With r²SCANh, we obtain for SrO (No. 160) a heat of formation of -2.74 eV per atom. Measurements on SrO (Fm-3m) find a formation enthalpy of -592 kJ/mol (298 K, Kubaschewski thermochemical tables). With r²SCAN+rVV10, we obtain for CsMoO3F (No. 113) a net magnetization of 0.00 μB/atom.